SrCaO2 [P4/mmm]
functional: DFT (PBEsol)
density: 4.309 g/cm³
⟨dNN⟩: 2.486 Å
mean nearest-neighbour (NN) distance of strontium for a coordination number of 6: 2.487 Å
mean nearest-neighbour (NN) distance of calcium for a coordination number of 6: 2.487 Å

BaAl4 [I4/mmm]
functional: DFT (PBEsol)
density: 3.554 g/cm³
⟨dNN⟩: 2.834 Å
lattice parameter a: 4.519 Å
lattice constant c: 11.22 Å
average nearest-neighbor distance at the 16-coordinate Ba site: 3.531 Å
measured: density = 3.54 g/cm³ (X-ray density), a = 4.566, c = 11.278 Å (body-centred tetragonal BaAl4 type)